Q: What does r2SCAN+rVV10 give for NaSbTeO6 (P321)?
A: The ρ is 5.66 g/cm^3, the energy above the convex hull of competing phases is 28 meV per atom and the energy of cohesion is 4.11 eV per atom.

Task: estimate the r2SCAN result for Ba4Ca2NdAgHf8O24 (P1).
Answer: shear modulus 95 GPa and Young's modulus 239 GPa

Q: What does Boltzmann equation in PET-MAD, on a structure that the potential relaxed and DFT didn't give for Cs4SiTe4 (P-43n) (temperature: 300)?
A: The relative weight of the Wigner coherence term in κ_lat at 300 K (BTE with an ML interatomic potential) is 33.65 %, the 4ph share of the total scattering rate of heat-carrying phonons at 300 K (phonon BTE with an ML potential) is 6.0 %, the phonon mean free path at 50% cumulative lattice thermal conductivity at 300 K (BTE, machine-learning potential) is 26.0 nm, the lattice thermal conductivity along the a axis at 300 K from the Boltzmann transport equation with a machine learning interatomic potential is 0.46 W/mK, the lattice contribution to the thermal conductivity along b at 300 K (Boltzmann transport, ML interatomic potential) is 0.46 W/mK and the κph ∥ c (300 K, BTE, ML potential) is 0.46 W/mK.

Task: estimate the r2SCAN+rVV10 result for trifluoramine oxide (NOF3) (R3m).
Answer: ρ 2.16 g/cm^3, energy above the convex hull of competing phases 11 meV per atom and energy of cohesion 2.65 eV per atom

Q: What does r2SCAN+DMFT at 600 K, paramagnetic, with an assumed rate for phonons give for copper oxide (Cu7O8) (Immm) (double counting: following, bands: r2scan, kelvin: 600)?
A: The DMFT resistivity at 600 K is 336 μΩ-cm.

Task: estimate the PBEsol result for titanium vanadium molybdenum carbide (Ti2VMo2C4) (P-3m1).
Answer: bulk modulus 292 GPa

Task: estimate the optB86b-vdW result for PoSe3 (Cmcm).
Answer: heat of formation 0.00 eV per atom

Q: What does HSE06 give for Be3SiAs2Te2 (P-4m2)?
A: The calculated Eg (direct) is 1.34 eV.

Q: What does Meep, on r2SCAN with the gap of HSE06 give for yttrium indium rhodium oxide (Y3InRh4O12) (Pm)?
A: The wire grid polarizer contrast ratio at 193 nm is 39.9 dB and the WGP transmission T (λ = 193 nm) is 27 %.

Task: estimate the r2SCAN result for the (0001) surface of cobalt nickel copper silicide (Co3Ni3CuSi14) (R3) (no spin).
Answer: surface formation energy 1.31 J m⁻²

Q: What does linear response in r2SCAN give for Zn4GaAl7 intermetallic (P3m1)?
A: The electron-phonon coupling constant λ is 0.53.

Task: estimate the r2SCAN result for Mg4Ti2O3N3 (P-3m1).
Answer: volume per atom 9.4 Å3/atom

Task: estimate the HSE06 result for GaSi2P (R3m) (temperature: 300).
Answer: BTE-calculated κ_latt in the direction of easiest heat flow at 300 K (DFT-HSE06) 70.13 W/mK, direction-averaged LTC in the isotopically pure limit at 300 K (phonon BTE at the HSE06 level) 69.19 W/mK, relative contribution of four-phonon processes to the scattering of heat-carrying modes at 300 K, from the Boltzmann transport equation with HSE06 5.9 %, mean free path above which phonons carry half of the heat at 300 K (Boltzmann transport, HSE06) 433.5 nm, a-axis lattice thermal conductivity at 300 K (BTE, HSE06) 70.13 W/mK and HSE06 phonon thermal conductivity in the b direction at 300 K from Boltzmann transport theory 70.13 W/mK

Task: estimate the r2SCAN+U result for VWO4 (Pnc2).
Answer: total magnetic moment per atom 0.50 Bohr magnetons per atom

Task: estimate the r2SCANh result for zinc beryllium sulfide (Zn3BeS4) (R3m) (remark: without LO-TO splitting).
Answer: highest-frequency Γ mode without LO–TO splitting 601 cm-1

Q: What does r2SCAN+U give for nickel platinum oxide (NiPtO3) (C2/m)?
A: The heat of formation is -0.84 eV per atom.

Task: estimate the HSE06 result for Ac3NbO7 (Cmm2).
Answer: calculated Eg (direct) 4.90 eV

Task: estimate the r2SCAN result for LuNi2CuZn2 intermetallic (Cmmm).
Answer: ρ 9.42 g/cm^3, energy above the convex hull of competing phases 0 meV per atom, energy of cohesion 3.75 eV per atom and density of states at the Fermi energy 0.49 per eV per atom

Task: estimate the r2SCAN result for La4ScGaAl2O12 (R-3).
Answer: static dielectric constant 29.8

Q: What does r2SCAN+rVV10 give for nickel gallium telluride (Ni3GaTe2) (P6_3/mmc)?
A: The shear modulus is 49 GPa and the Young's modulus is 130 GPa.

Task: estimate the DD-RSH-CAM result for NaB3C (Pnma).
Answer: calculated Eg^dir − Eg (DD-RSH-CAM) 0.25 eV

Q: What does r2SCAN+rVV10 give for mercury cadmium zinc selenide (HgCd2ZnSe4) (I-4)?
A: The volume per atom is 26.9 Å3/atom.

Q: What does r2SCAN give for Al3Zr10N16 (R-3m)?
A: The total magnetic moment per atom is 0.00 Bohr magnetons per atom.

Task: estimate the r2SCAN result for beta′-Mg9Si5.
Answer: volume per atom 19.4 Å3/atom

Q: What does r2SCAN give for iron gallium nitride (Fe2Ga3N5) (Cmc2_1) (temperature: 300) (remark: without scattering by spins)?
A: The largest principal value of the r2SCAN BTE lattice thermal conductivity tensor at 300 K is 98.79 W/mK, the isotropic average of the lattice thermal conductivity tensor at 300 K without isotopic disorder (phonon Boltzmann equation, r2SCAN meta-GGA) is 92.04 W/mK, the lattice thermal conductivity along the a axis at 300 K from the Boltzmann transport equation with r2SCAN is 98.35 W/mK, the lattice thermal conductivity along the b axis at 300 K (BTE, r2SCAN) is 57.20 W/mK and the lattice contribution to the c-axis thermal conductivity at 300 K from Boltzmann transport theory at the r2SCAN level is 98.79 W/mK.

Q: What does linear response in r2SCAN give for Y2PaTc2 intermetallic (C2/c)?
A: The electron-phonon mass enhancement parameter λ at the r2SCAN level is 0.49.

Task: estimate the an independent-particle absorption spectrum (r2SCAN, shifted to HSE06's gap) result for LaTcO5 (Cmcm).
Answer: calculated optical absorption edge minus bandgap 0.19 eV, Δn(589 nm) 0.209 and n(589 nm) 2.26

Q: What does first-order quasi-harmonic phonons in HSE06 (with r2SCAN's k-mesh correction) give for Hf3ZrNb2Al2 intermetallic (Pm)?
A: The V(300 K) from first-order QHA with HSE06 is 19.67 Å3/atom and the fraction of the positive expansion contribution compensated by NTE modes (mode Grüneisen parameter γi < 0) at 300 K, calculated with HSE06 is 0.00 %.

Q: What does r2SCAN give for Si4TeO11 (R-3c)?
A: The shear modulus is 44 GPa and the Young's modulus is 107 GPa.

Q: What does r2SCAN+U give for zinc platinum oxide (ZnPt3O7) (Pmn2_1) (temperature: 300)?
A: The lattice thermal conductivity along the most conductive direction at 300 K (BTE, r2SCAN+U) is 60.00 W/mK, the average κL at 300 K without isotope scattering (r2SCAN+U, phonon BTE) is 32.88 W/mK, the 4-phonon to total scattering rate ratio τ_4ph⁻¹/τ_tot⁻¹ for heat-carrying modes (phonon BTE, r2SCAN+U, 300 K) is 8.0 %, the mean free path at which the normalized cumulative κph reaches 0.5 at 300 K in r²SCAN+U BTE calculations is 91.8 nm, the κL along a at 300 K (BTE, r2SCAN+U) is 60.00 W/mK and the b-axis κL at 300 K from the phonon BTE with r2SCAN+U is 11.70 W/mK.

In experiments on Zn3WN4 (Pmn21), the band gap is 4.0 eV (powder, diffuse reflectance).
Q: What does HSE06 give for zinc tungsten nitride (Zn3WN4) (P-43m)?
A: The calculated Eg (direct) is 3.64 eV, the calculated Eg (with SOC) is 3.14 eV, the ρ is 7.40 g/cm^3 and the energy above the convex hull of competing phases is 31 meV per atom.

Q: What does r2SCAN give for MgNiO2 (R-3m)?
A: The bulk modulus is 191 GPa.